DFT results

Si5GeAs3P3, free-standing 2D crystal; PBE; valence band maximum below the vacuum level 5.6 eV
ZrSeS2, free-standing 2D crystal; LAK (remark: doubtful); valence band maximum below the vacuum level 6.2 eV
Al2AsSb(11-20) slab (R3m), slab thickness = 12.7 Å; TPSS; valence band maximum below the vacuum level 5.0 eV
MoWS2Se2 (Cm), free-standing 2D crystal, 3 ML; optB88-vdW (remark: doubtful); valence band maximum below the vacuum level 3.8 eV
o-hafnium oxide(100) slab (Pca21), slab thickness = 10.4 Å; SCAN; valence band maximum below the vacuum level 7.5 eV
potassium sulfide (K2S) (Fm-3m), (111) surface plane, slab thickness = 12.7 Å; LDA; valence band maximum below the vacuum level 3.5 eV
2H-gallium antimonide(11-20) slab, slab thickness = 10.7 Å; PBE+D3; valence band maximum below the vacuum level 4.6 eV [experimental value: GaSb (F-43m): ionisation energy = 4.76 eV]
AlGaInN3(001) slab (P21), slab thickness = 14.6 Å; LDA; valence band maximum below the vacuum level 6.3 eV
Al3B2P5(100) slab (Imm2), slab thickness = 3.6 Å; HSE06@PBE; valence band maximum below the vacuum level 6.1 eV
Pb2SO, free-standing 2D crystal; PBE; valence band maximum below the vacuum level 4.1 eV
AlGaTe2, Pb substituting for Ga in a sheet, 20% Pb; HSE06@PBE (remark: doubtful); valence band maximum below the vacuum level 4.7 eV
stishovite (SiO2) (P42/mnm), (100) surface, 14.7 Å film; PBEsol; valence band maximum below the vacuum level 8.5 eV [experimental value: SiO2 (amorphous): ionisation energy = 9.4 eV]
WSSe (R3m), free-standing 2D crystal, 3 ML; PBE+D3(BJ) (remark: doubtful); valence band maximum below the vacuum level 5.6 eV
B3 aluminum antimonide(110) slab, slab thickness = 17.6 Å; rSCAN; valence band maximum below the vacuum level 5.1 eV [experimental value: ionisation energy = 5.22 eV ((110) face)]
Al2Ga3P4As(010) slab (Cm), slab thickness = 5.8 Å; r2SCAN; valence band maximum below the vacuum level 5.7 eV
SnGeSb4Te8 (C2/m), free-standing 2D crystal, 2 ML; rev-vdW-DF2; valence band maximum below the vacuum level 4.8 eV
ilmenite cadmium titanate(10-11) slab, slab thickness = 4.3 Å; revPBE; valence band maximum below the vacuum level 5.4 eV
ZrHfS4 (P2/m), free-standing 2D crystal, 2 ML; optB88-vdW; valence band maximum below the vacuum level 6.4 eV
TlIn2P3 (P3m1), (11-20) surface, 8.4 Å film; r2SCAN; valence band maximum below the vacuum level 5.3 eV
chalcopyrite copper aluminum diselenide(110) slab, slab thickness = 8.0 Å; r2SCAN+D3(BJ)-ATM; valence band maximum below the vacuum level 5.5 eV
molybdenum diselenide (MoSe2), neutral Se-on-Mo antisite (Se(Mo)) in a sheet, 36-atom supercell; PBEsol; valence band maximum below the vacuum level 5.0 eV
Hf2SeS3, free-standing 2D crystal; PBE; valence band maximum below the vacuum level 6.1 eV
GaIn4PAs4(11-20) slab (R3m), slab thickness = 8.4 Å; PBEsol; valence band maximum below the vacuum level 5.0 eV
magnesium metagermanate (MgGeO3) (C2/m), (100) surface plane, slab thickness = 6.2 Å; PBEsol; valence band maximum below the vacuum level 7.9 eV
magnesium tin nitride (MgSnN2) (R3m), (11-20) surface plane, slab thickness = 6.8 Å; PBE+D3(BJ); valence band maximum below the vacuum level 5.0 eV
PbFCl-type calcium hydride bromide, free-standing 2D crystal, 2 ML; HSE06@PBE; valence band maximum below the vacuum level 7.5 eV
wurtzite zinc oxide(10-10) slab (P63mc), slab thickness = 8.4 Å; HSE06@PBE; valence band maximum below the vacuum level 7.3 eV [experimental value: ionisation energy = 7.82 eV ((10-10) face)]
HgZnSeTe (P3m1), (11-20) surface, 6.5 Å film; r2SCAN; valence band maximum below the vacuum level 5.7 eV
BiSbSTe2, free-standing 2D crystal; HSE06; valence band maximum below the vacuum level 5.5 eV
TlAgSe(010) slab (Pnma), slab thickness = 6.9 Å; PBE0@PBE; valence band maximum below the vacuum level 5.8 eV
PdCs2I2F4(100) slab (C2/m), slab thickness = 8.8 Å; PBE; valence band maximum below the vacuum level 6.2 eV
In3PAsSb(11-20) slab (P3m1), slab thickness = 8.9 Å; HSEsol; valence band maximum below the vacuum level 5.3 eV